rVV10 run on CaO3Sn (space group Pnma) finished: elastic tensor component C33 = 231 GPa, elastic tensor component C44 = 67.5 GPa, elastic tensor component C66 = 85.5 GPa
MS2 run on Fe4LaSb12 (space group Im-3) finished: volume = 22.2 Å3/atom
OFR2 run on rock-salt NaF (space group Fm-3m) finished: volume = 12.1 Å3/atom; vs observed: volume 12.44 Å³/atom (303 K, diffraction)
r2SCANh run on L21 Co2FeSi finished: E_form = -0.46 eV per atom; vs observed: formation enthalpy -154 kJ/mol (powder, 298 K, high-temperature direct synthesis calorimetry)
DFT (PBEsol) run on hexagonal YAlO3 (space group P63/mmc) finished: E_form = -3.33 eV per atom; vs observed: YAlO3 (perovskite, Pnma): formation enthalpy -1813.4 kJ/mol, or -3.7589 eV/atom (298 K)
HSEsol run on A15 AuTi3 finished: volume = 16.0 Å3/atom; vs observed: volume 16.54 Å³/atom (diffraction)
LC-ωPBE run on scheelite-type CaMoO4 (space group I41/a), on the r2SCAN structure finished: computed direct gap E_g^dir = 10.46 eV; vs observed: band gap 3.87 eV (powder, optical band gap)
BEEF-vdW run on beta-AgI (space group P63mc) finished: computed direct gap E_g^dir = 1.50 eV; vs observed: band gap 2.8 eV (wurtzite, 300 K)
AFQMC run on eitelite C2MgNa2O6, structure relaxed at the r²SCAN level (remark: in a supercell of 11 atoms, carried to the infinite crystal by the RPA) finished: volume = 10.4 Å3/atom; vs observed: volume 10.54 Å³/atom (diffraction)
r2SCAN+rVV10 run on antiferroelectric orthorhombic HfO3Pb finished: cohesive energy = 6.48 eV per atom
r2SCAN meta-GGA run on Ba3ZnSb2O9 (space group P63/mmc), on the r2SCAN+rVV10 structure finished: optical permittivity ε_opt = 3.97
r2SCANh run on Ni3TeO6 (space group R3), on the r2SCAN+U structure finished: computed band gap = 2.97 eV; vs observed: optical gap 2.6 eV (roughly, the onset of strong interband transitions, at 4.2 and 300 K, from optical transmittance, on a single crystal)
HSEsol run on O11Pb2Se2V2 (space group P-1) finished: computed direct gap E_g^dir = 3.77 eV
PBE0 run on Cu3Mg(OH)6Cl2 (space group P-3m1) finished: E_form = -1.19 eV per atom
HSE06 hybrid DFT run on Na2CdGe2S6 (space group Cc) finished: computed direct gap E_g^dir = 3.43 eV
r2SCAN+D3 run on full-Heusler Co2SiTi finished: volume = 11.5 Å3/atom
MS2 run on AlI3 (space group P21/c) finished: volume = 46.9 Å3/atom; vs observed: volume 41.17 Å³/atom (diffraction)
PBE0 run on Nd2O7Zr2 (space group Fd-3m) finished: volume = 13.9 Å3/atom; vs observed: volume 13.86 Å³/atom (diffraction)
DFT-LDA run on NaCl-type SSm, 4f electrons not frozen in the core finished: bulk elastic modulus = 73 GPa; vs observed: bulk modulus 47.5 GPa (black (semiconducting), approximate)
r2SCAN+D3 run on chalcopyrite AlCuTe2 finished: E_form = -0.39 eV per atom
DD-r2SCANH with spin-orbit coupling run on ceria (CeO2) (space group Fm-3m), on the r2SCAN structure finished: computed direct gap E_g^dir = 3.57 eV; vs observed: smallest direct gap 3.27 eV (cubic fluorite, powder, UV-vis absorption)
HSE06+D3 run on α-Cd3P2 (space group P42/nmc) finished: computed band gap = 0.79 eV; vs observed: band gap 0.5 eV (tetragonal, approximate value)
r2SCANh run on rock-salt CHf finished: bulk elastic modulus = 249 GPa; vs observed: bulk modulus 242 GPa (room-temperature experiment of Brown et al. 1966)
PBE0 run on HoRh2 (space group Fd-3m) finished: E_form = -0.90 eV per atom
BLYP run on calcite CaCO3 (space group R-3c) finished: isotropic modulus of rigidity = 32.1 GPa, isotropic Young's modulus = 83.7 GPa, Poisson's ratio (polycrystalline average) = 0.304, elastic tensor component C11 = 142 GPa, elastic tensor component C12 = 53.4 GPa, elastic tensor component C13 = 48.6 GPa; vs observed: shear modulus 32 GPa (calcite, 298 K, polycrystalline average), Young's modulus 84 GPa (calcite, polycrystal, quasi-isotropic average), Poisson's ratio 0.317 (calcite), C11 144 GPa (single crystal, at 273 or 293 K), C12 55.78 GPa (calcite, single crystal, 300 K), C13 51.1 GPa (calcite)
LAK run on δ-Er2S3 (space group P21/m) finished: cell length a = 10.128 Å, lattice parameter b = 4.016 Å, c-axis length = 17.723 Å, lattice angle β = 98.59 °
B3LYP run on orthorhombic S2Si (remark: it relaxed far from the starting structure) finished: cell length a = 9.670 Å, lattice parameter b = 16.685 Å, c-axis length = 5.639 Å; vs observed: a = 5.564 Å (structure determination, on the paper's own axes)
B3LYP run on GeLi2Zn (space group F-43m) finished: E_form = -0.38 eV per atom
r2SCAN meta-GGA run on Ge3NiY (space group Cmmm) finished: cohesive energy = 4.68 eV per atom
rev-vdW-DF2 run on FeNbSb half-Heusler finished: net magnetization = 0.00 μB per atom
PBE+D3 run on tetragonal C2Ce (space group I4/mmm) finished: Ce spin moment = 0.00 Bohr magnetons; vs observed: ordered moment 1.74 μB (for Ce, at 5 K, by neutron diffraction, on a powder)
DFT-LDA run on B2 BrTl (remark: of the electrons alone, at long wavelengths) finished: refraction index = 2.68, optical anisotropy Δn = 0.000; vs observed: refractive index 2.35 (at 5000 nm)